Computed values

Formula  Symmetry  Theory  Atomic volume [Å³ per atom]  observed
InGaN2  Pmc21  SevenNet-0 (machine-learned potential)  13.8  -
ilmenite-type LiAsO₃  -  r²SCAN  9.5  volume = 9.48 Å³/atom (diffraction)
niobium tungsten molybdenum sulfide Nb₂WMoS₈  Cm  PBE+D3(BJ)  17.7  -
FeCoNi  P3m1  GGA-PBE  11.3  -